formula  space group  case  method  remark  result  lab value
Mg2Zn2S3Se  #156  -  AM05+U  -  average volume per atom 21.4 A^3/atom  -
wolframite-type ScNbO4  P2/c  +1% biaxial strain in the (001) plane  PBEsol  -  total energy per atom referenced to zero strain 1.833 meV/atom; average in-plane stress (tensile positive) 2.808 GPa  -
BiAlO3  #148  at 4.5 GPa  PBEsol  -  length of lattice vector a 5.007 Å; crystallographic density Dx 7.458 g/cm³; nearest-neighbor distance averaged over all atoms 1.932 Å  BiAlO3 (perovskite, R3c) at ambient pressure: density 8.201 g/cm³ (from unit-cell volume)
MgLaYO4  I4mm  -  LDA  doubtful  hole effective mass (harmonic mean over directions) 1.584 mₑ  -
In3AlO6  R3  -1.6% biaxial strain in the (0001) plane  PBEsol  -  average volume per atom 11.4 A^3/atom  -
Ba2ZrSnO6  Fm-3m  -  PBE  doubtful  hole effective mass (harmonic mean over directions) 1.230 mₑ  -
lithium scandium tetrafluoride  #166  lattice parameters set to LiGaF4 values  PBE  -  nearest-neighbor distance averaged over all atoms 2.057 Å; mean bond length between the Sc site and its 2 nearest neighbours 1.965 Å  -
cadmium hafnate  #12  -  SevenNet-l3i5 (machine-learned potential)  -  average volume per atom 14.2 A^3/atom  -
AlB2N3  #187  -  r²SCAN+D3(BJ)  -  DOS near EF (about ±0.4 eV) 0.064 states/eV per atom  -
La2FeAlO6  #123  at 12 GPa  TPSS  doubtful  magnetic moment per atom 0.15 Bohr magnetons per atom  -
cubic barium stannate  -  -  HSE06  -  calculated direct band gap 3.037 eV  smallest direct gap 3.57 eV (cubic perovskite, single crystal, 300 K, STEM-EELS)
SnSi2CGe2  #156  ε_[0001] = -2%, uniaxial  PET-OMat-S (machine-learned potential)  -  average volume per atom 19.8 A^3/atom  -
K5CuSe3  #189  lattice parameters set to K5NaSe3 values  r2SCAN  doubtful  hole effective mass (harmonic mean over directions) 3.358 mₑ  -
beryllium  #194  (0001) biaxial strain, ε = +1.6%  PBE  -  calculated band-gap energy 0.00 eV  unstrained Be (P63/mmc): band gap 0 eV (a metal, no gap)
AlGaS3  C2/m  -  r2SCAN  -  calculated direct band gap 1.263 eV  -
HfTa2TiO8  #65  -  PBE  -  enthalpy of formation -2.95 eV/atom  -